DFT results

crystal & space group & system & measured & functional & remark & result \\
\hline
ZrCuGaSn & P-1, triclinic & - & - & optB88-vdW & - & calculated band-gap energy 0.0 eV \\
CsCuSe & Cmcm, orthorhombic & uniaxial strain ∥ [100]: +2.4%, transverse dimensions constant & - & LDA & - & elastic strain energy 1.686 meV/atom; uniaxial stress σ (positive in tension) 0.660 GPa \\
LaCuSnS3 & Ama2, orthorhombic & - & - & PBEsol & - & calculated minimum direct energy gap 1.562 eV \\
V5Ni & P2/m, monoclinic & - & - & HSE06 & - & softest optical mode frequency at q = 0 (negative if unstable) 95.73 1/cm \\
TiCu & Cmmm & - & TiCu (P4/nmm): formation enthalpy -22.25 kJ/mol (calorimetry) & HSE06 & doubtful: it includes the strain energy of another functional's geometry & heat of formation 0.0 eV/atom \\
ZrAlGa2 & P4/mmm & - & - & SevenNet-l3i5 (machine-learned potential) & - & softest optical mode frequency at q = 0 (negative if unstable) 82.68 1/cm \\
BaSnF6 (barium hexafluorostannate) & Fm-3m, cubic & - & - & PET-MAD-S 1.6 (machine-learned potential) & without LO-TO splitting & highest phonon wavenumber at q = 0 (without LO–TO splitting) 592 1/cm \\
Ba4AsSe2Br & P2/m & - & - & r²SCAN & - & electron band mass 0.42 m0 \\
V2AlC (vanadium aluminum carbide) & R3m, rhombohedral & - & V2AlC (211 MAX phase, P63/mmc): resistivity 25 μΩ cm (300 K) & r²SCAN & - & bulk resistivity at room temperature 19 uOhm cm \\
Hg3Zn3S4Se2 & P3m1, trigonal & - & - & PBEsol & doubtful: two programs disagree under PBEsol & volume per atom 23 Å^3/atom \\
Nb3B4 & Immm, orthorhombic & - & band gap 0 eV (metallic, no gap) & HSE06 & - & calculated band-gap energy 0.0 eV \\
Ta4GaSi & I422 & - & - & HSE06 & doubtful: it includes the strain energy of another functional's geometry & heat of formation -0.5 eV/atom \\
Mo6IrAl & Pm-3, cubic & - & - & PBEsol & - & bulk resistivity at room temperature 75 uOhm cm \\
CaRh2GaSi & I4mm & at 5 GPa & - & r²SCAN & without LO-TO splitting & highest phonon wavenumber at q = 0 (without LO–TO splitting) 391 1/cm \\
La6LuScO2 & Fm-3m, cubic & biaxially strained by -1% in the (001) plane & - & r²SCAN+D3(BJ) & - & volume per atom 26 Å^3/atom \\
MgAg2SnSe4 & P-42m, tetragonal & uniaxial strain ∥ [001]: +3%, transverse dimensions constant & - & HSE06 & - & calculated minimum direct energy gap 0.964 eV; elastic strain energy 4.512 meV/atom; uniaxial stress σ (positive in tension) 1.717 GPa \\
MoAg3 & Pmmm, orthorhombic & - & - & EAM (force field) & doubtful: it relaxed to a cell whose proportions differ from the given one's by over 8% & softest optical mode frequency at q = 0 (negative if unstable) 62.64 1/cm \\
CaPdIn5 & P4/mmm & - & - & PBEsol & - & bulk modulus B 59 GPa \\
Li5Pt & P4/mmm, tetragonal & - & - & r²SCAN & - & heat of formation -0.2 eV/atom \\
Mg2Au4SeS7 & P1, triclinic & - & - & HSE06 & - & density ρ 6.862 g/cc; average nearest-neighbor distance ⟨dNN⟩ 2.395 Å; lattice parameter a 6.739 Å; b-axis lattice constant 6.751 Å; unit-cell edge length c 7.669 Å; mean separation ⟨d⟩ between selenium and its 2 closest neighbors 2.469 Å \\
Zn2InPN4 & Pmn21 & - & - & r²SCAN & - & static dielectric constant ε0 11 \\
Tl4Au4Se2TeS & Imm2, orthorhombic & - & - & HSE06 & - & softest optical mode frequency at q = 0 (negative if unstable) -37.33 1/cm \\
NbCoGa2 & P4/mmm, tetragonal & - & - & PET-OMat-S (machine-learned potential) & - & bulk modulus B 152 GPa \\
MgPtCuGa & F-43m, cubic & - & - & PBEsol+SOC & - & volume per atom 14 Å^3/atom \\
ZnSnN2 (zinc tin nitride) & R3m, rhombohedral & - & - & r²SCAN & - & heat of formation 0.0 eV/atom \\
Sc2SiTe & R-3m, rhombohedral & biaxially strained by -1% in the (10-10) plane & - & HSE06 & - & softest optical mode frequency at q = 0 (negative if unstable) 136.6 1/cm \\
MnS2 & R-3m & +3.6% biaxial strain in the (0001) plane & - & LDA & - & total magnetic moment per atom 1.0 Bohr magnetons per atom \\
TiWMoSi6 & Fmm2 & - & - & PET-MAD-S 1.6 (machine-learned potential) & - & bulk modulus B 174 GPa \\
Cu2CaCl4 & P-42m, tetragonal & - & - & r²SCAN & - & density ρ 2.948 g/cc; average nearest-neighbor distance ⟨dNN⟩ 2.367 Å; lattice parameter a 5.417 Å; unit-cell edge length c 5.930 Å; ⟨d⟩ from the Ca site to its 4 NNs 2.622 Å \\
HfTa2Nb3N6 & P-6m2 & - & - & PBEsol & - & bulk modulus B 336 GPa \\
Zr2Co & I4/mcm, tetragonal & - & volume 18.62 Å³/atom (diffraction) & r²SCAN & - & volume per atom 18 Å^3/atom \\
CsCaCl3 (cesium calcium chloride) & P4/mbm, tetragonal & - & CsCaCl3 (Pm-3m): refractive index 1.603 (at 589 nm) & PBEsol & - & softest optical mode frequency at q = 0 (negative if unstable) 21.44 1/cm; average ε∞ 2.848; n_avg (long-wavelength limit, mean over directions) 1.688; birefringence (ne − no) 0.002 \\